rhombohedral Fe<sub>3</sub>Sn<sub>2</sub> in R-3m (under 4.5 GPa) was studied in mBEEF, where its net magnetization equals 1.33 μB per atom. Experimentally, Fe3Sn2 (R-3m) has a net moment of 1.26 μB/atom (roughly, at 5 K, by magnetometry, on a single crystal).

triclinic ordered Zr<sub>0.5</sub>Ti<sub>1.5</sub>B in P1 (ordered P1 structure with 41% unlike-atom pairs) was studied in DFT (PBEsol), where its calculated electronic band gap equals 0.00 eV.

Within DFT (PBEsol), cubic NbRuCoIr in F-43m is found to have a D(E) averaged from about 0.2 eV below to about 0.2 eV above E<sub>F</sub> of 1.933 states/eV per atom, a mean carrier speed at the Fermi energy of 1.966 10⁵ m/s, a degree of spin polarisation around E<sub>F</sub> of -26.32 % and a largest single-site spin moment (m<sub>max</sub>) of 0.862 μ_B.

monoclinic SrMoWS<sub>6</sub> in C2/m was studied in TASK, where its m<sub>h</sub>* (harmonic average over directions) equals 0.794 mₑ.

monoclinic MnIrZn<sub>4</sub> in C2/m (uniaxial strain ε = +1.5% along [100]) was studied in r2SCAN meta-GGA, where its D(E) averaged from about 0.4 eV below to about 0.4 eV above E<sub>F</sub> equals 0.228 states/eV per atom, its largest single-site spin moment (m<sub>max</sub>) equals 4.009 μ_B, its strain energy equals 1.676 meV/atom and its σ (uniaxial, tension positive) equals 2.600 GPa.

monoclinic C<sub>5</sub>FeO<sub>5</sub> in C2/c was studied in PET-OMAD-S+D3(BJ) (machine-learned potential), where its lowest zone-center optical phonon frequency (negative if imaginary) equals 41.64 cm^-1.

ZrCrRh2 in Pmmm was studied in r2SCAN meta-GGA, where its volume equals 15.7 Å³/atom.

HfZrV6Ge4 in Amm2 was studied in MS-B86bl (remark: doubtful: it includes the strain energy of another functional's geometry), where its formation energy equals -0.52 eV atom⁻¹.

triclinic C<sub>4</sub>Cl<sub>4</sub>S<sub>3</sub> in P-1 was studied in r2SCAN+D3(BJ), where its volume equals 20.7 Å³/atom. In the lab, it shows a volume of 21.18 Å³/atom (180 K, diffraction).

Within r2SCAN+rVV10, monoclinic AlBNP in C2/m (under 5 GPa) is found to have a m<sub>h</sub>* (harmonic average over directions) of 0.619 mₑ.

Within r2SCAN+D3(BJ), Ga2IBr in C2/m (remark: doubtful) is found to have an electron effective mass of 0.16 mₑ.

Ba3Mg2Cu2Bi4 in P-3m1 was studied in r2SCAN meta-GGA, where its ρ equals 6.665 g/cc, its average nearest-neighbour interatomic distance equals 3.045 Å, its a-axis lattice constant equals 4.786 Å, its unit-cell parameter c equals 17.88 Å and its first-shell ⟨d⟩ at the Bi site equals 2.860 Å.

Cs2ScI5 in P4/mmm (-1.5% uniaxial strain along [001]) was studied in HSE06 hybrid DFT, where its calculated electronic band gap equals 3.08 eV.

Within DFT (PBEsol), Mg3Zn3S4Se2 in P3m1 (+1% uniaxial strain along [1-100]) is found to have a calculated electronic band gap of 1.88 eV.

Within HSE06 hybrid DFT, trigonal Sc<sub>3</sub>As<sub>2</sub>S in P-3m1 is found to have a calculated electronic band gap of 0.00 eV.

Ce2Pt4ZnAl3 in P-4m2 was studied in PET-OMat-S (machine-learned potential), where its lowest zone-center optical phonon frequency (negative if imaginary) equals 50.42 cm^-1.

Within PET-OMat-S (machine-learned potential), cubic CrCo<sub>3</sub>S<sub>4</sub> in P-43m (under biaxial strain of +2% in the (001) plane, other dimensions fixed) is found to have a strain energy of 5.547 meV/atom and an average in-plane stress (tensile positive) of 2.489 GPa.

monoclinic Ba<sub>2</sub>SrWS<sub>6</sub> in C2/m was studied in DFT (PBEsol) (remark: doubtful), where its m<sub>h</sub>* (harmonic average over directions) equals 0.385 mₑ.

Within r2SCAN meta-GGA, trigonal Mo<sub>3</sub>Co<sub>4</sub>Sn<sub>2</sub> in P-3m1 is found to have a net magnetization of 0.80 μB per atom.

hexagonal GdH<sub>3</sub> in P6<sub>3</sub>/mmc (under biaxial strain of +2% in the (0001) plane, other dimensions fixed) was studied in DFT (PBEsol), where its net magnetization equals 1.75 μB per atom.

triclinic GaAlSTeSe in P1 (ordered P1 structure with 36% unlike-atom pairs) was studied in r2SCAN+D3(BJ) (remark: doubtful: it includes the strain energy of another functional's geometry), where its formation energy equals -0.77 eV atom⁻¹.

Within SCAN0, orthorhombic Rb<sub>2</sub>CuAgHfTe<sub>4</sub> in C222 (under 4 GPa) is found to have a calculated minimum direct band gap of 3.022 eV.

Within r2SCAN meta-GGA, rhombohedral In<sub>6</sub>AlSb<sub>7</sub> in R3m (+1.5% strain along [1-100], no Poisson relaxation) is found to have an average nearest-neighbour interatomic distance of 2.811 Å, a shortest In nearest-neighbour distance of 2.837 Å and a largest In–ligand distance in the first coordination shell of 2.857 Å.

Within r2SCAN meta-GGA, rhombohedral Ta<sub>6</sub>W in R-3 is found to have a D(E) averaged from about 0.2 eV below to about 0.2 eV above E<sub>F</sub> of 1.090 states/eV per atom.

trigonal RuCu<sub>3</sub>Al<sub>6</sub> in P3m1 was studied in GAM, where its volume equals 15.1 Å³/atom.

monoclinic Zr<sub>2</sub>CoSi<sub>2</sub> in C2/m (uniaxial strain ε = +1.5% along [001]) was studied in OFR2, where its D(E) averaged from about 0.2 eV below to about 0.2 eV above E<sub>F</sub> equals 0.714 states/eV per atom.

La2Ni4Sb2CN in C2/m was studied in HSE03, where its calculated electronic band gap equals 0.00 eV.

Within r2SCAN meta-GGA, monoclinic Y<sub>2</sub>CoReCSi<sub>2</sub> in Cm is found to have a volume of 16.3 Å³/atom.

Within DFT (PBEsol), Zn2OCl2 in Fddd (+1% uniaxial strain along [001]) is found to have an electron effective mass of 0.29 mₑ.

Within DFT (PBEsol), Cu5AuAg2In6Sn2 in Fmm2 (+2.4% biaxial strain in the (010) plane) is found to have a volume of 19.0 Å³/atom.

monoclinic PdGa<sub>2</sub>F<sub>8</sub> in C2/m was studied in M11-L, where its calculated minimum direct band gap equals 1.921 eV.

Within EAM (force field), tetragonal Pt<sub>2</sub>Ag in I4/mmm is found to have a Hill shear modulus of 51.06 GPa, an E<sub>VRH</sub> of 140.0 GPa, an elastic tensor component C<sub>11</sub> of 323.8 GPa, an elastic tensor component C<sub>12</sub> of 146.6 GPa, an elastic tensor component C<sub>13</sub> of 155.7 GPa and an elastic tensor component C<sub>33</sub> of 173.0 GPa.